Relaxed structures from a DFT study of interstitial W in ZnTe (F-43m)

They can include metastable forms and reference structures, such as a clean host or a free molecule. Learned potentials proposed many of the starting structures, and made any amorphous part.

A periodic cell (Te27WZn27, charge -1, net moment 1 μB), relaxed in r2SCAN+rVV10 with forces of up to 0.18 eV/Å left:
55
Lattice="9.1221 0 -9.1221 0 9.1221 -9.1221 9.1221 9.1221 0" pbc="T T T"
Zn 15.244 15.277 -18.198
Te 10.718 10.722 -16.686
Te 13.718 13.794 -16.654
Te 16.854 16.705 -16.656
Zn 12.178 9.181 -15.098
Te 7.296 11.059 -14.266
Zn 7.491 8.175 -14.164
Te 10.719 7.531 -13.691
Te 13.747 10.707 -13.669
Te 16.712 13.813 -13.66
Te 10.702 13.84 -13.63
Te 13.671 16.998 -13.519
Zn 9.173 9.133 -12.277
W 6.66 9.541 -12.207
Zn 12.162 12.192 -12.174
Zn 9.087 3.139 -12.139
Zn 15.243 9.183 -12.112
Zn 15.046 15.214 -12.117
Zn 6.208 12.253 -12.019
Te 10.704 10.622 -10.714
Te 10.679 4.63 -10.633
Te 13.735 7.667 -10.581
Te 4.47 10.498 -10.569
Te 16.726 10.73 -10.585
Te 13.598 13.681 -10.59
Zn 8.02 10.945 -10.459
Te 7.694 13.731 -10.476
Te 10.519 16.703 -10.514
Te 7.335 7.522 -10.409
Zn 12.213 3.182 -9.065
Zn 9.258 6.22 -9.095
Zn 12.249 9.307 -9.091
Zn 9.118 0.113 -9.038
Zn 5.994 3.063 -9.037
Zn 11.97 15.059 -9.01
Zn 5.87 9.008 -8.78
Te 7.603 4.723 -7.683
Te 7.536 10.662 -7.688
Te 10.508 13.355 -7.735
Te 10.694 7.754 -7.565
Te 13.805 10.571 -7.489
Te 4.351 7.447 -7.433
Zn 3.101 3.078 -6.169
Zn 9.279 3.349 -6.198
Zn 9.353 15.054 -6.214
Zn 9.058 9.235 -6.094
Zn 6.149 12.227 -6.089
Zn 6.054 6.061 -5.978
Zn 12.235 6.274 -6.029
Te 7.583 7.649 -4.556
Te 10.576 10.734 -4.552
Te 4.555 4.519 -4.454
Zn 3.151 6.136 -2.996
Zn 9.032 6.125 -2.99
Zn 11.872 9.134 -2.947

A periodic cell (Te27WZn27, charge +1, net moment 1 μB), relaxed in HSE06:
55
Lattice="9.1221 0 -9.1221 0 9.1221 -9.1221 9.1221 9.1221 0" pbc="T T T"
Zn 12.156 12.169 -18.227
Te 10.638 10.655 -16.728
Te 13.74 13.649 -16.682
Te 16.734 16.738 -16.731
Zn 12.164 9.187 -15.2
Zn 9.134 12.164 -15.211
Te 10.66 7.598 -13.709
Te 7.604 10.654 -13.683
Te 13.686 10.795 -13.686
Te 16.686 13.646 -13.736
W 13.681 13.723 -13.685
Te 13.685 16.759 -13.684
Te 10.673 13.65 -13.633
Zn 9.095 9.084 -12.208
Zn 15.206 9.185 -12.163
Zn 18.233 12.164 -12.155
Zn 6.101 6.123 -12.143
Zn 9.127 15.225 -12.13
Zn 12.014 12.094 -12.016
Te 10.657 4.551 -10.657
Te 13.711 7.597 -10.66
Te 13.632 13.648 -10.674
Te 7.606 7.569 -10.638
Te 10.585 10.524 -10.586
Te 4.557 10.655 -10.641
Te 16.729 10.655 -10.639
Te 7.607 13.677 -10.638
Te 10.633 16.738 -10.634
Zn 6.032 9.082 -9.151
Zn 9.124 0.021 -9.121
Zn 6.092 3.041 -9.132
Zn 9.12 6.035 -9.124
Zn 12.21 9.084 -9.097
Zn 9.125 12.167 -9.124
Zn 6.116 15.223 -9.114
Zn 12.129 15.222 -9.126
Te 7.664 10.518 -7.668
Te 7.587 4.552 -7.588
Te 4.534 7.598 -7.584
Te 10.635 7.567 -7.614
Te 13.682 10.653 -7.606
Te 10.636 13.674 -7.607
Zn 6.239 12.082 -6.232
Zn 6.114 0.03 -6.112
Zn 3.045 3.056 -6.078
Zn 6.074 6.092 -6.072
Zn 12.137 6.132 -6.098
Zn 9.117 15.221 -6.111
Zn 9.152 9.082 -6.038
Te 4.561 4.56 -4.561
Te 10.638 10.653 -4.564
Te 7.584 7.599 -4.537
Zn 3.008 0.029 -3.011
Zn 6.079 3.057 -3.042
Zn 3.051 6.092 -3.047

A periodic cell (Te27WZn27), relaxed in HSE06:
55
Lattice="9.1221 0 -9.1221 0 9.1221 -9.1221 9.1221 9.1221 0" pbc="T T T"
Zn 12.166 12.161 -18.225
Zn 15.223 15.211 -18.228
Te 10.641 10.643 -16.724
Te 13.703 13.682 -16.716
Te 16.731 16.731 -16.732
Zn 12.158 9.147 -15.206
Zn 9.147 12.164 -15.195
Zn 18.226 15.208 -15.22
Zn 15.212 18.236 -15.211
Te 10.646 7.588 -13.703
Te 7.597 10.644 -13.693
Te 13.688 10.654 -13.683
Te 10.654 13.691 -13.664
W 13.682 13.692 -13.681
Te 16.712 13.681 -13.7
Te 13.679 16.727 -13.684
Zn 12.164 6.087 -12.162
Zn 9.119 9.115 -12.189
Zn 15.21 9.145 -12.156
Zn 18.224 12.157 -12.167
Zn 12.15 18.238 -12.154
Zn 6.098 6.113 -12.145
Zn 12.121 12.129 -12.113
Zn 9.138 15.215 -12.145
Te 10.649 4.538 -10.653
Te 7.609 7.595 -10.64
Te 13.702 7.589 -10.648
Te 4.553 10.642 -10.647
Te 10.625 10.608 -10.627
Te 16.726 10.639 -10.64
Te 7.603 13.687 -10.643
Te 13.668 13.689 -10.645
Te 10.633 16.732 -10.634
Zn 9.124 0.014 -9.119
Zn 9.12 6.054 -9.124
Zn 6.06 9.113 -9.128
Zn 12.189 9.114 -9.12
Zn 9.124 12.179 -9.124
Zn 15.201 12.158 -9.139
Zn 12.143 15.213 -9.133
Te 7.594 4.538 -7.592
Te 4.543 7.592 -7.596
Te 10.634 7.595 -7.617
Te 7.621 10.606 -7.624
Te 13.689 10.641 -7.598
Te 10.639 13.684 -7.602
Zn 3.042 3.048 -6.08
Zn 6.084 6.089 -6.081
Zn 12.144 6.115 -6.107
Zn 9.128 9.112 -6.062
Zn 6.13 12.12 -6.127
Te 4.563 4.559 -4.563
Te 10.642 10.641 -4.558
Te 7.597 7.593 -4.544
Zn 6.083 3.049 -3.04

A periodic cell (Te27WZn27, charge -1, net moment 1 μB), relaxed in HSE06:
55
Lattice="9.1221 0 -9.1221 0 9.1221 -9.1221 9.1221 9.1221 0" pbc="T T T"
Zn 15.254 15.253 -18.209
Te 10.721 10.725 -16.689
Te 13.717 13.792 -16.656
Te 16.833 16.715 -16.664
Zn 15.274 12.239 -15.2
Zn 12.181 9.189 -15.107
Te 7.278 11.006 -14.227
Zn 7.558 8.058 -14.12
Te 10.719 7.534 -13.705
Te 13.747 10.716 -13.665
Te 16.711 13.848 -13.664
Te 10.72 13.854 -13.634
Te 13.656 17.073 -13.524
Zn 9.2 9.148 -12.252
W 6.658 9.444 -12.183
Zn 12.178 12.216 -12.166
Zn 9.073 3.153 -12.141
Zn 15.242 9.187 -12.112
Zn 6.196 12.239 -12.069
Zn 15.053 15.289 -12.129
Te 10.718 10.649 -10.701
Te 10.685 4.623 -10.633
Te 13.734 7.666 -10.582
Te 4.487 10.488 -10.611
Te 16.712 10.747 -10.586
Te 13.621 13.722 -10.596
Zn 8.019 10.932 -10.458
Te 7.693 13.699 -10.5
Te 10.496 16.716 -10.512
Te 7.335 7.516 -10.351
Zn 12.236 3.16 -9.082
Zn 9.266 6.176 -9.057
Zn 12.261 9.316 -9.078
Zn 9.099 0.132 -9.031
Zn 5.972 3.068 -9.026
Zn 11.963 15.072 -9.025
Zn 5.861 9.04 -8.767
Te 10.477 13.349 -7.79
Te 7.544 10.691 -7.686
Te 7.609 4.68 -7.642
Te 10.7 7.754 -7.563
Te 13.817 10.569 -7.459
Te 4.353 7.451 -7.441
Zn 9.361 15.06 -6.255
Zn 12.196 12.202 -6.21
Zn 9.274 3.295 -6.129
Zn 9.051 9.233 -6.1
Zn 6.055 6.051 -5.981
Zn 12.261 6.29 -6.018
Te 7.577 7.651 -4.559
Te 10.553 10.761 -4.572
Te 4.54 4.501 -4.488
Zn 3.159 6.128 -3.004
Zn 9.032 6.123 -3
Zn 11.834 9.157 -2.956

A periodic cell (Te27WZn27, charge -2, net moment 2 μB), relaxed in HSE06:
55
Lattice="9.1221 0 -9.1221 0 9.1221 -9.1221 9.1221 9.1221 0" pbc="T T T"
Zn 9.15 9.242 -18.144
Te 10.77 10.72 -16.686
Te 16.872 16.714 -16.656
Te 13.724 13.814 -16.64
Zn 9.305 12.326 -15.163
Zn 12.234 9.153 -15.138
Zn 7.454 8.329 -14.211
Te 10.722 7.569 -13.717
Te 13.771 10.704 -13.676
Te 16.723 13.812 -13.66
Te 10.754 13.87 -13.635
Te 13.697 16.96 -13.438
Zn 9.145 9.211 -12.34
W 6.635 9.587 -12.174
Zn 12.198 12.21 -12.179
Zn 9.089 3.13 -12.138
Zn 12.239 6.147 -12.136
Zn 15.252 9.174 -12.106
Zn 15.016 15.135 -12.081
Zn 6.174 12.273 -12.029
Te 10.719 10.65 -10.756
Te 10.66 4.642 -10.624
Te 13.709 7.677 -10.588
Te 4.427 10.516 -10.584
Te 16.735 10.717 -10.568
Te 7.331 7.498 -10.477
Zn 8.043 10.988 -10.474
Te 13.621 13.611 -10.515
Te 7.671 13.759 -10.476
Te 10.525 16.684 -10.497
Zn 12.245 3.196 -9.087
Zn 9.183 6.2 -9.084
Zn 15.237 6.186 -9.068
Zn 12.21 9.334 -9.106
Zn 11.987 15.045 -8.991
Zn 6.014 3.002 -8.943
Zn 5.889 9.028 -8.888
Te 10.475 13.35 -7.751
Te 7.538 10.663 -7.7
Te 7.656 4.644 -7.617
Te 10.668 7.744 -7.591
Te 4.422 7.438 -7.474
Te 13.771 10.501 -7.45
Zn 12.2 12.178 -6.191
Zn 9.367 15.067 -6.205
Zn 9.042 9.221 -6.106
Zn 6.176 12.225 -6.094
Zn 6.07 6.006 -5.985
Zn 12.267 6.35 -6.019
Te 7.156 2.058 -5.179
Te 7.582 7.63 -4.557
Te 10.566 10.715 -4.559
Te 4.51 4.519 -4.471
Zn 9.05 6.111 -2.993
Zn 11.869 9.115 -2.949

A periodic cell (Te27WZn27, charge -3, net moment 1 μB), relaxed in HSE06:
55
Lattice="9.1221 0 -9.1221 0 9.1221 -9.1221 9.1221 9.1221 0" pbc="T T T"
Zn 9.151 9.259 -18.093
Te 10.816 10.75 -16.704
Te 13.731 13.822 -16.661
Te 16.873 16.693 -16.666
Zn 9.365 12.39 -15.165
Zn 12.202 9.159 -15.119
Zn 7.396 8.389 -14.261
Te 10.702 7.566 -13.696
Te 13.762 10.706 -13.666
Te 16.714 13.8 -13.65
Te 10.806 13.925 -13.633
Te 13.688 16.973 -13.385
Zn 9.087 9.243 -12.388
W 6.589 9.644 -12.236
Zn 6.261 12.198 -12.152
Zn 12.191 12.217 -12.165
Zn 9.1 3.135 -12.129
Zn 15.254 9.178 -12.097
Zn 15.031 15.137 -12.056
Te 10.677 10.668 -10.779
Te 10.671 4.659 -10.628
Te 13.695 7.684 -10.595
Te 16.743 10.719 -10.553
Te 7.264 7.583 -10.486
Te 4.473 10.401 -10.503
Zn 7.949 10.951 -10.48
Te 13.622 13.605 -10.492
Te 7.655 13.759 -10.517
Te 10.506 16.674 -10.445
Zn 9.139 6.269 -9.165
Zn 15.252 6.183 -9.105
Zn 12.174 9.365 -9.136
Zn 11.973 15.019 -8.965
Zn 6.028 3.007 -8.913
Zn 5.832 8.956 -8.756
Te 7.689 4.683 -7.65
Te 7.518 10.637 -7.672
Te 10.456 13.322 -7.726
Te 10.657 7.752 -7.611
Te 13.748 10.489 -7.467
Te 4.378 7.362 -7.369
Zn 12.204 12.169 -6.176
Zn 9.357 15.062 -6.188
Zn 9.059 9.227 -6.09
Zn 6.166 12.225 -6.094
Zn 6.11 5.964 -5.959
Zn 12.314 6.406 -6.035
Te 7.252 2.037 -5.365
Te 4.545 4.482 -4.473
Te 7.595 7.631 -4.542
Te 10.586 10.7 -4.522
Zn 3.141 6.129 -3.045
Zn 9.067 6.114 -2.975
Zn 11.866 9.1 -2.874
Zn 3.197 3.17 -0.047

A periodic cell (Te27WZn27, charge +4), relaxed in HSE06 with forces of up to 0.19 eV/Å left:
55
Lattice="9.1221 0 -9.1221 0 9.1221 -9.1221 9.1221 9.1221 0" pbc="T T T"
Zn 12.137 12.171 -18.167
Te 10.69 10.602 -16.679
Te 16.747 16.749 -16.734
Te 13.81 13.665 -16.523
Zn 9.204 12.168 -15.23
Te 16.549 13.642 -13.799
Te 10.62 7.483 -13.672
Te 13.689 10.41 -13.676
W 13.711 14.178 -13.657
Te 13.672 16.688 -13.695
Te 7.676 10.701 -13.626
Te 10.848 13.657 -13.555
Zn 9.166 9.076 -12.231
Zn 9.076 3.06 -12.099
Zn 12.162 11.811 -12.133
Zn 9.138 15.207 -12.069
Zn 6.358 6.062 -11.892
Te 13.569 13.649 -10.816
Te 16.696 10.611 -10.669
Te 10.652 4.537 -10.616
Te 13.693 7.491 -10.607
Te 10.611 10.523 -10.595
Te 4.618 10.702 -10.571
Te 7.635 13.639 -10.614
Te 10.633 16.749 -10.619
Te 7.693 7.67 -10.55
Zn 6.146 3.065 -9.168
Zn 9.13 0.088 -9.114
Zn 9.145 6.018 -9.1
Zn 6.008 9.074 -9.08
Zn 12.26 9.086 -9.147
Zn 9.128 12.124 -9.116
Zn 6.18 15.209 -9.114
Zn 12.075 15.215 -9.107
Te 10.582 7.687 -7.663
Te 13.652 10.712 -7.659
Te 7.632 4.537 -7.59
Te 4.572 7.483 -7.619
Te 7.643 10.524 -7.637
Te 10.624 13.634 -7.617
Zn 6.34 0.331 -6.32
Zn 11.921 6.08 -6.319
Zn 9.131 15.213 -6.167
Zn 3.056 3.087 -6.066
Zn 6.095 6.023 -6.067
Zn 2.993 8.948 -6.126
Zn 6.1 11.813 -6.09
Zn 9.094 9.089 -5.99
Te 4.571 4.54 -4.552
Te 7.642 7.49 -4.552
Te 10.586 10.71 -4.595
Zn 6.086 3.086 -3.038
Zn 3.054 6.023 -3.03
Zn 6.15 8.956 -2.976
Zn 2.803 0.329 -2.785

A periodic cell (Te27WZn27, charge +4, net moment 2 μB), relaxed in HSE06 with forces of up to 0.10 eV/Å left:
55
Lattice="9.1221 0 -9.1221 0 9.1221 -9.1221 9.1221 9.1221 0" pbc="T T T"
Te 10.639 10.607 -16.728
Te 16.744 16.702 -16.725
Te 13.694 13.662 -16.644
Zn 6.137 9.111 -15.233
Zn 9.123 12.104 -15.228
Te 10.672 7.576 -13.667
Te 7.601 10.618 -13.668
Te 13.693 10.723 -13.674
Te 10.722 13.663 -13.673
W 13.691 13.669 -13.675
Te 16.667 13.658 -13.673
Te 13.695 16.607 -13.671
Zn 9.138 9.122 -12.207
Zn 6.086 12.164 -12.158
Zn 3.011 9.111 -12.108
Zn 6.235 6.205 -12.011
Zn 12.028 12.045 -12.006
Te 13.687 7.574 -10.654
Te 13.694 13.658 -10.701
Te 10.662 4.524 -10.643
Te 7.693 7.643 -10.55
Te 4.576 10.618 -10.644
Te 10.589 10.557 -10.567
Te 16.743 10.607 -10.623
Te 7.601 13.662 -10.644
Te 10.642 16.702 -10.622
Zn 6.129 2.974 -9.097
Zn 9.136 5.997 -9.109
Zn 3.013 6.123 -9.086
Zn 6.034 9.122 -9.106
Zn 12.232 9.119 -9.116
Zn 3.016 12.104 -9.121
Zn 9.134 12.227 -9.111
Zn 9.131 18.217 -9.114
Te 10.578 7.641 -7.669
Te 7.677 10.557 -7.658
Te 7.602 4.524 -7.583
Te 4.577 7.576 -7.571
Te 13.688 10.613 -7.576
Te 10.666 13.662 -7.579
Zn 12.039 6.216 -6.204
Zn 6.241 12.045 -6.215
Zn 3.06 3.039 -6.063
Zn 0.036 6.123 -6.109
Zn 6.082 6.067 -6.061
Zn 3.018 9.123 -6.103
Zn 9.13 9.119 -6.016
Te 4.572 4.524 -4.551
Te 7.592 7.574 -4.559
Te 10.668 10.613 -4.557
Zn 0.027 2.974 -2.994
Zn 3.061 6.067 -3.041
Zn 9.107 6.124 -2.991
Zn 6.125 9.117 -2.999
Zn 6.132 6.124 -0.016

A periodic cell (Te27WZn27, charge -4), relaxed in HSE06:
55
Lattice="9.1221 0 -9.1221 0 9.1221 -9.1221 9.1221 9.1221 0" pbc="T T T"
Zn 9.182 9.252 -18.103
Te 10.849 10.744 -16.719
Te 16.894 16.704 -16.667
Te 13.73 13.844 -16.642
Zn 12.218 9.143 -15.136
Zn 9.379 12.359 -15.139
Zn 7.423 8.479 -14.293
Te 10.709 7.579 -13.688
Te 13.763 10.703 -13.671
Te 16.712 13.779 -13.651
Te 10.84 13.956 -13.652
Te 13.796 17.023 -13.281
Zn 9.082 9.263 -12.374
W 6.61 9.691 -12.26
Zn 6.177 12.194 -12.169
Zn 12.158 12.203 -12.182
Zn 9.112 3.141 -12.127
Zn 15.253 9.174 -12.096
Zn 14.953 15.023 -12.029
Te 10.694 10.654 -10.759
Te 10.666 4.668 -10.608
Te 7.202 7.558 -10.578
Te 13.695 7.689 -10.582
Te 4.487 10.399 -10.518
Te 16.752 10.711 -10.549
Zn 7.955 10.968 -10.51
Te 7.61 13.771 -10.54
Te 10.511 16.652 -10.455
Te 13.58 13.506 -10.436
Zn 9.073 6.319 -9.212
Zn 3.25 12.298 -9.193
Zn 15.259 6.193 -9.088
Zn 12.169 9.357 -9.107
Zn 11.971 15.002 -8.954
Zn 6.041 2.966 -8.861
Zn 5.842 8.939 -8.806
Te 7.699 4.686 -7.669
Te 7.51 10.619 -7.679
Te 10.437 13.323 -7.711
Te 10.636 7.739 -7.617
Te 4.394 7.351 -7.385
Te 13.745 10.454 -7.424
Zn 0.231 5.943 -6.16
Zn 12.193 12.157 -6.169
Zn 9.055 9.225 -6.1
Zn 6.172 12.217 -6.113
Zn 6.121 5.946 -5.973
Zn 12.395 6.534 -5.976
Te 7.205 2.115 -5.384
Te 4.51 4.518 -4.495
Te 7.595 7.623 -4.544
Te 10.584 10.685 -4.515
Zn 3.125 6.139 -3.032
Zn 9.069 6.086 -2.986
Zn 11.878 9.088 -2.876

A periodic cell (Te27WZn27, charge +4, net moment 4 μB), relaxed in HSE06:
55
Lattice="9.1221 0 -9.1221 0 9.1221 -9.1221 9.1221 9.1221 0" pbc="T T T"
Te 10.639 10.612 -16.727
Te 16.742 16.701 -16.723
Te 13.694 13.655 -16.637
Zn 6.142 9.124 -15.238
Zn 9.12 12.112 -15.229
Te 10.665 7.575 -13.67
Te 7.604 10.62 -13.669
Te 13.692 10.704 -13.675
Te 10.731 13.656 -13.674
W 13.693 13.659 -13.674
Te 16.659 13.654 -13.674
Te 13.696 16.62 -13.671
Zn 9.135 9.119 -12.203
Zn 3.006 9.124 -12.103
Zn 6.231 6.203 -12.016
Zn 12.031 12.029 -12.007
Te 13.693 13.655 -10.708
Te 10.664 4.534 -10.642
Te 7.688 7.644 -10.555
Te 13.69 7.574 -10.647
Te 4.574 10.619 -10.641
Te 10.586 10.551 -10.563
Te 16.743 10.613 -10.623
Te 7.601 13.655 -10.645
Te 10.643 16.701 -10.624
Zn 6.132 2.987 -9.094
Zn 9.136 6.015 -9.108
Zn 3.008 6.118 -9.085
Zn 0.008 9.105 -9.114
Zn 6.039 9.118 -9.109
Zn 12.229 9.118 -9.113
Zn 3.015 12.111 -9.124
Zn 9.134 12.215 -9.112
Te 10.581 7.645 -7.665
Te 7.681 10.551 -7.661
Te 7.602 4.534 -7.581
Te 4.573 7.575 -7.58
Te 13.691 10.619 -7.58
Te 10.664 13.655 -7.581
Zn 12.043 6.21 -6.202
Zn 6.24 12.028 -6.213
Zn 3.063 3.042 -6.061
Zn 0.039 6.118 -6.114
Zn 6.08 6.074 -6.061
Zn 3.01 9.113 -6.112
Zn 9.133 9.119 -6.018
Te 4.571 4.531 -4.551
Te 7.598 7.574 -4.556
Te 10.664 10.619 -4.554
Zn 0.029 2.987 -2.991
Zn 6.081 3.042 -3.04
Zn 3.062 6.074 -3.042
Zn 9.105 6.118 -2.988
Zn 6.133 9.109 -2.991
Zn 6.136 6.118 -0.017

A periodic cell (Te27WZn27, charge +2, net moment 4 μB), relaxed in HSE06:
55
Lattice="9.1221 0 -9.1221 0 9.1221 -9.1221 9.1221 9.1221 0" pbc="T T T"
Zn 12.133 12.157 -18.166
Te 10.669 10.574 -16.699
Te 16.708 16.775 -16.691
Te 13.716 13.654 -16.574
Zn 18.199 15.211 -15.252
Zn 9.205 12.158 -15.233
Te 10.605 7.502 -13.662
Te 13.689 10.402 -13.677
Te 7.674 10.722 -13.651
W 13.695 13.522 -13.672
Te 10.797 13.655 -13.651
Te 16.592 13.651 -13.695
Te 13.698 17.017 -13.669
Zn 6.056 6.335 -12.185
Zn 9.108 9.086 -12.206
Zn 12.111 11.86 -12.085
Zn 18.188 12.158 -12.106
Zn 9.187 15.213 -12.093
Te 13.671 13.651 -10.771
Te 10.678 16.775 -10.656
Te 10.637 4.525 -10.616
Te 13.681 7.505 -10.591
Te 7.631 7.599 -10.612
Te 10.596 10.522 -10.576
Te 16.715 10.574 -10.65
Te 4.594 10.721 -10.574
Te 7.635 13.684 -10.612
Zn 6.139 3.036 -9.175
Zn 12.116 15.211 -9.164
Zn 9.138 6.043 -9.107
Zn 0.009 9.112 -9.113
Zn 6.036 9.086 -9.136
Zn 12.232 9.088 -9.086
Zn 9.133 12.165 -9.112
Zn 6.15 15.212 -9.062
Te 7.631 4.525 -7.605
Te 4.583 7.503 -7.636
Te 10.64 7.601 -7.607
Te 7.668 10.521 -7.649
Te 13.673 10.722 -7.649
Te 10.628 13.684 -7.614
Zn 6.15 0.204 -6.125
Zn 3.042 3.084 -6.08
Zn 6.103 6.03 -6.079
Zn 2.993 8.95 -6.128
Zn 6.158 11.86 -6.136
Zn 12.218 6.34 -6.031
Zn 9.16 9.088 -6.016
Te 4.571 4.548 -4.551
Te 7.658 7.505 -4.564
Te 10.593 10.722 -4.572
Zn 2.996 0.203 -2.974
Zn 6.103 3.084 -3.022
Zn 3.041 6.029 -3.022
Zn 6.147 8.954 -2.978

A periodic cell (Te27WZn27, charge -2), relaxed in HSE06:
55
Lattice="9.1221 0 -9.1221 0 9.1221 -9.1221 9.1221 9.1221 0" pbc="T T T"
Te 10.761 10.775 -16.69
Te 13.726 13.801 -16.673
Te 16.854 16.671 -16.669
Zn 12.15 9.188 -15.096
Te 7.373 10.989 -14.439
Zn 7.426 8.203 -14.203
Te 10.694 7.532 -13.69
Te 13.741 10.711 -13.66
Te 16.71 13.807 -13.654
Te 10.774 13.921 -13.626
Te 13.646 17.033 -13.451
Zn 9.119 9.182 -12.335
W 6.6 9.581 -12.236
Zn 6.35 12.187 -12.162
Zn 12.174 12.22 -12.162
Zn 9.091 3.137 -12.13
Zn 15.244 9.186 -12.101
Zn 15.065 15.231 -12.103
Te 10.667 10.658 -10.754
Te 10.683 4.643 -10.637
Te 13.706 7.673 -10.598
Te 16.726 10.734 -10.565
Te 13.618 13.689 -10.56
Te 4.503 10.397 -10.515
Te 7.698 13.735 -10.508
Te 7.271 7.6 -10.416
Zn 7.948 10.924 -10.45
Te 10.491 16.707 -10.441
Zn 9.2 6.259 -9.153
Zn 15.249 6.15 -9.12
Zn 12.209 9.356 -9.128
Zn 9.11 0.151 -8.963
Zn 5.996 3.058 -8.989
Zn 11.96 15.039 -8.984
Zn 5.817 8.966 -8.688
Te 7.638 4.721 -7.673
Te 7.523 10.652 -7.669
Te 10.478 13.313 -7.744
Te 10.682 7.762 -7.598
Te 13.79 10.534 -7.488
Te 4.327 7.385 -7.35
Zn 12.224 12.18 -6.181
Zn 9.356 15.038 -6.217
Zn 9.312 3.377 -6.106
Zn 12.29 6.343 -6.054
Zn 9.069 9.233 -6.086
Zn 6.147 12.227 -6.085
Zn 6.085 6.009 -5.952
Te 4.59 4.451 -4.461
Te 7.591 7.65 -4.544
Te 10.585 10.725 -4.532
Zn 3.169 6.107 -3.042
Zn 9.06 6.143 -2.972
Zn 11.843 9.131 -2.871
Zn 3.167 3.15 -0.024

A periodic cell (Te27WZn27, charge +3, net moment 3 μB), relaxed in DD-RSH-CAM:
55
Lattice="9.1221 0 -9.1221 0 9.1221 -9.1221 9.1221 9.1221 0" pbc="T T T"
Te 10.646 10.612 -16.722
Te 16.74 16.711 -16.719
Te 13.703 13.664 -16.622
Zn 6.136 9.13 -15.236
Zn 9.129 12.112 -15.229
Te 10.666 7.572 -13.667
Te 7.604 10.636 -13.668
Te 13.696 10.714 -13.671
Te 10.746 13.664 -13.664
W 13.694 13.664 -13.673
Te 16.643 13.662 -13.681
Te 13.693 16.615 -13.674
Zn 9.134 9.109 -12.223
Zn 3.008 9.13 -12.109
Zn 9.112 15.237 -12.108
Zn 6.245 6.228 -12
Zn 12.021 12.001 -11.996
Te 13.686 13.662 -10.724
Te 10.664 4.541 -10.643
Te 13.688 7.571 -10.647
Te 10.578 10.542 -10.56
Te 4.576 10.636 -10.643
Te 16.744 10.613 -10.622
Te 7.601 13.658 -10.644
Te 10.648 16.711 -10.626
Te 7.7 7.664 -10.542
Zn 6.133 2.989 -9.1
Zn 9.133 5.987 -9.111
Zn 3.008 6.113 -9.089
Zn 0.013 9.103 -9.11
Zn 6.018 9.109 -9.11
Zn 12.243 9.109 -9.113
Zn 3.016 12.112 -9.117
Zn 9.132 12.211 -9.112
Zn 6.137 15.237 -9.134
Te 10.567 7.66 -7.681
Te 7.683 10.542 -7.669
Te 7.603 4.541 -7.579
Te 4.577 7.571 -7.577
Te 13.688 10.635 -7.582
Te 10.662 13.657 -7.582
Zn 12.023 6.228 -6.221
Zn 6.249 12.001 -6.224
Zn 3.065 3.04 -6.058
Zn 0.033 6.114 -6.114
Zn 6.081 6.051 -6.057
Zn 3.015 9.098 -6.107
Zn 9.132 9.109 -6.005
Te 4.571 4.541 -4.552
Te 7.6 7.572 -4.558
Te 10.661 10.635 -4.557
Zn 0.021 2.988 -2.991
Zn 6.079 3.041 -3.044
Zn 3.064 6.051 -3.043
Zn 6.135 9.095 -2.989

A periodic cell (Te27WZn27, charge +2, net moment 2 μB), relaxed in DD-RSH-CAM:
55
Lattice="9.1221 0 -9.1221 0 9.1221 -9.1221 9.1221 9.1221 0" pbc="T T T"
Zn 12.146 12.147 -18.22
Zn 15.224 15.231 -18.232
Te 10.631 10.628 -16.735
Te 16.727 16.729 -16.723
Te 13.701 13.662 -16.612
Zn 12.15 9.155 -15.215
Zn 9.146 12.147 -15.22
Te 10.661 7.597 -13.686
Te 7.606 10.665 -13.675
Te 13.682 10.767 -13.683
Te 16.677 13.646 -13.718
Te 10.755 13.661 -13.666
W 13.698 13.707 -13.669
Te 13.664 16.736 -13.701
Zn 9.091 9.088 -12.222
Zn 15.219 9.153 -12.151
Zn 6.13 6.185 -12.121
Zn 9.135 15.231 -12.146
Zn 12.016 12.021 -11.985
Te 10.663 4.55 -10.65
Te 13.693 7.594 -10.654
Te 13.647 13.646 -10.696
Te 7.622 7.593 -10.62
Te 10.555 10.526 -10.577
Te 16.734 10.631 -10.633
Te 4.567 10.665 -10.64
Te 7.601 13.688 -10.645
Te 10.642 16.729 -10.641
Zn 6.019 9.089 -9.152
Zn 6.112 3.016 -9.119
Zn 9.105 6.003 -9.14
Zn 3.013 6.119 -9.111
Zn 12.217 9.104 -9.111
Zn 9.119 12.2 -9.125
Zn 9.12 18.234 -9.124
Te 10.571 7.62 -7.677
Te 7.663 10.528 -7.691
Te 7.595 4.55 -7.582
Te 4.556 7.596 -7.583
Te 13.672 10.655 -7.603
Te 10.643 13.676 -7.603
Zn 12.075 6.253 -6.167
Zn 6.263 12.024 -6.223
Zn 6.126 0.045 -6.12
Zn 3.049 3.062 -6.075
Zn 0.013 6.119 -6.109
Zn 6.077 6.081 -6.07
Zn 9.134 9.104 -6.034
Te 4.561 4.562 -4.562
Te 7.593 7.594 -4.555
Te 10.642 10.654 -4.575
Zn 2.999 0.045 -2.997
Zn 0.006 3.013 -3.01
Zn 6.077 3.066 -3.044
Zn 3.053 6.081 -3.045
